Simulation summary

formula; symmetry; system; theory; calculated energy gap [eV]; lab value
hexagonal TaN (tantalum nitride); P6₃/mmc, #194; -; SCAN; 0.0; TaN (ε, hexagonal B35): band gap = 0 eV (a metal, no gap)
rhombohedral InCo₄Fe₂Sb; R3̄m, #166; strained +2.25% in shear between [112̄0] and [11̄00]; PBE; 0.0; -
hexagonal Zn₂AsI; P6̄m2, #187; at p = 0.5 GPa; PBE; 0.0; -
orthorhombic VTa₃S₁₀; Pmm2, #25; at p = 4 GPa; r2SCAN; 0.0; -
Sn2Ge3Te5; C2/m; -; PBE; 0.2; -
LiZnP; F-43m; +0.5% uniaxial strain along [001]; HSE06@PBE; 1.9; unstrained LiZnP (F-43m): band gap = 2.04 eV (direct)
tetragonal BiFeO₃ (bismuth ferrite); P4mm, #99; -; rev-vdW-DF2; 0.4; -
β-gallium selenide; -; -; LDA (VWN); 0.6; band gap = 2.0 eV
orthorhombic Mg₃B₂O₆; Pnnm, #58; -; GLLB-SC; 9.2; -
trigonal Co₇Ir₃; P3m1, #156; -; LDA; 0.0; -
hexagonal Ga₂SeS; P6̄m2, #187; -; HSE06@PBE; 1.9; -
HfSnO4; Pnc2; -; WC; 2.7; -
monoclinic SnGe; Cm, #8; -; LDA; 0.0; -
monoclinic SnGeSi₄N₈; Pm, #6; uniaxial strain ∥ [001]: +1.5%; HSE06@PBE; 4.2; -
Ba2SmCu3O7; Pmmm; -3% biaxial strain in the (001) plane, other dimensions held; PBEsol; 0.0; -
RbLuSbI; R3m; at 4 GPa; HSE06@PBE; 1.5; -